Simulation summary

| formula | symmetry | system | experiment | theory | remark | result |
|---|---|---|---|---|---|---|
| Ba2CeMnO5 | No. 36 | - | - | r2SCAN+U | - | magnetic moment 0.00 μB per atom |
| Fe21Al2B6 | No. 225 | (111)-oriented surface | - | RPBE | on (111), next to Al and Fe | barrier to splitting adsorbed N2 in RPBE 0.65 eV; barrier to splitting gaseous N2 in RPBE 0.39 eV; energy of N2's fragments side by side in RPBE -1.09 eV; transition-state energy for splitting N2 in RPBE 0.392 eV |
| Ti3ON | No. 161 | - | - | r2SCAN | - | bulk modulus 229 GPa |
| NbPt3 | No. 59 | (102)-oriented surface | - | r2SCAN+rVV10 | - | surface energy 2.61 J/m² |
| K2SrNb6Cl18 | R-3 | start: r²SCAN | - | GW (G0W0@r2SCAN) | - | calculated band gap 2.37 eV |
| Mn2Pd5In | No. 55 | - | - | r2SCAN | - | magnetic moment 1.17 μB per atom |
| Zr3SiC | No. 63 | - | - | r2SCAN | - | density 6.04 g/cm³; energy above competing phases 29 meV/atom; cohesive energy 6.75 eV/atom; states at Fermi level 0.52 per eV per atom |
| anti-ThCr2Si2-type Ce2BiO2 | - | (001)-oriented surface | - | r2SCAN+rVV10 | - | surface energy 1.19 J/m² |
| Ba2ThO4 | Pbam | - | - | r2SCAN | - | elongation of the equilibrium shape 1.065; flatness of the equilibrium shape 1.08; share of the equilibrium shape on its main form of face 33 %; mean surface energy of the equilibrium shape 0.75 J/m²; formation energy of a 5 nm particle -3.281 eV per atom; sphericity of the equilibrium shape 0.93 |
| BaCu2Se3 | No. 11 | - | - | r2SCAN+rVV10 | - | bulk modulus 44 GPa |
| Rb2HfF6 | No. 164 | - | - | the study of doping limits (r2SCAN, against HSE06's band edges) | - | n-type doping limit below the conduction-band bottom 0.97 eV; p-type doping limit above the valence-band top 1.07 eV |
| La7BiTa8O8N16 | No. 42 | - | - | HSE06 | - | volume 13.2 Å³ per atom |
| ZrTaP | Pnma | (101) surface, slab: large | - | r2SCAN | - | adsorption energy of H by r2SCAN -1.20 eV; adsorption energy of OH by r2SCAN -2.301 eV; adsorption energy of H less that of OH by r2SCAN 1.10 eV |
| Cu48AlSn15 | No. 42 | - | - | r2SCAN | - | density 9.05 g/cm³; energy above competing phases 30 meV/atom; cohesive energy 3.72 eV/atom; states at Fermi level 0.26 per eV per atom |
| TiMo3 | No. 71 | - | - | r2SCAN | - | density 8.93 g/cm³; energy above competing phases 7 meV/atom; cohesive energy 5.53 eV/atom; states at Fermi level 0.63 per eV per atom |
| BaPbO3 | No. 74 | - | BaPbO3 (perovskite, Pm-3m): density = 8.3 g/cm³ | r2SCAN | - | density 8.26 g/cm³; energy above competing phases -30 meV/atom; cohesive energy 4.59 eV/atom |
| Mg3Hg12FeSe16 | No. 217 | - | - | HSE06 | - | calculated band gap 0.79 eV |
| Hf2Ti3Ge4 | No. 62 | - | - | r2SCAN+rVV10 | - | bulk modulus 149 GPa |
| Ba8SrAu4ZrO16 | P1 | - | - | HSE06 | - | calculated least direct gap 3.00 eV |
| TiFeCoGe | F-43m | - | - | r2SCAN | - | energy of the cheapest swap of two unlike atoms 0.01 eV |
| Sb3Te2S2 | C2/m | - | - | r2SCAN+rVV10 | - | magnetic moment 0.00 μB per atom |
| Fe3Ni20B6 | No. 225 | - | - | r2SCAN | - | magnetic moment 0.50 μB per atom |
| Mn3Pd7 | No. 12 | - | - | r2SCAN | - | bulk modulus 157 GPa |
| Lu2Si2O7 | No. 12 | - | - | r2SCAN | - | formation energy -3.47 eV per atom |
| Li2MgZrO4 | No. 44 | - | - | r2SCAN+rVV10 | - | magnetic moment 0.00 μB per atom |
| orthorhombic NaTaO3 | No. 62 | nonmagnetic calculation | NaTaO3 (orthorhombic perovskite, Pnma): formation enthalpy = -1378 kJ/mol (powder, 298 K, oxide melt solution calorimetry with thermochemical cycle) | r2SCAN | - | formation energy -2.90 eV per atom |
| Sr8BiZr7O24 | No. 2 | (20-1)-oriented surface | - | r2SCAN | - | surface energy 1.15 J/m² |
| Cu2Al2TeS3 | C2 | (001) surface | - | r2SCAN | - | surface energy 0.45 J/m² |
| CuMg2BS4 | No. 82 | - | - | r2SCAN | - | volume 18.0 Å³ per atom |
| BaAg3Te3 | No. 176 | (10-10)-oriented surface, slab: large | - | the study of adsorption in HSE06 (starting from r2SCAN's structures) | - | adsorption energy of CO by HSE06 -0.70 eV |
| Mg3NiO4 | No. 221 | ion: O, by: vacancy, directions: 3 | - | r2SCAN+U (on a learned potential's structures, which DFT didn't relax again where its forces were small, with any size correction from that potential's own relaxations) | - | migration barrier for O by vacancies in all three directions 2.34 eV |
| NaAlTe2 | No. 122 | - | - | r2SCAN | - | density 3.74 g/cm³; energy above competing phases -6 meV/atom; cohesive energy 3.14 eV/atom |